Computed values

| formula | symmetry | system | method | result | measured |
|---|---|---|---|---|---|
| chalcopyrite CdSnAs₂ | - | (211) facet | r2SCAN+rVV10 | surface energy 0.72 J/m2 | - |
| UTiNb₂O₁₀ | Fddd, #70 | - | DFT-HSE06 | calculated least direct gap 4.05 eV; calculated band gap with spin-orbit coupling 3.81 eV | - |
| Sc₂Ge₂O₇ | Fd3̄m, #227 | - | HSEsol | volume 9.8 Å³/atom | - |
| Ge₂SeS | P2₁/m, #11 | - | DFT-HSE06 | calculated band gap 1.53 eV | Ge2SeS (alloy, Pnma): band gap = 1.38 eV (polarised absorption and photoreflectance) |
| Zr₅Si₂As₂ | Cmce, #64 | - | DFT-r2SCAN | net magnetic moment 0.00 μB/atom | - |
| TiTa₂B₂ | P4/mbm, #127 | (110) facet | DFT-r2SCAN | surface energy 3.29 J/m2 | - |
| CdGa₄P₄S | R3m, #160 | - | DFT-r2SCAN | density 4.30 g/cm³; energy above competing phases 21 meV/atom; cohesive energy 3.45 eV/atom | - |
| LaPt₄B | P6/mmm, #191 | - | DFT-r2SCAN | elongation of the equilibrium shape 1; flatness of the equilibrium shape 1.06; share of the equilibrium shape on its main form of face 44 %; mean surface energy of the equilibrium shape 1.508 J/m²; formation energy of a 5 nm particle -0.689 eV per atom; sphericity of the equilibrium shape 0.96 | - |